RbC10 (Im-3): calculated and measured properties

Density. Calculations give 2.64 g/cm³ with r2SCAN. In the lab it is 2.66 g/cm³ (bcc, powder, X-ray Rietveld refinement).

Volume. Calculations give 11.77 Å³/atom with r2SCAN. Measurements give 11.64 Å³/atom (diffraction).

Electronic dielectric constant. Calculations give 13.7 with r2SCAN shifted to the HSE06 gap. Experiment gives 7.1 (low-frequency limit of electronic response from energy loss function, EELS).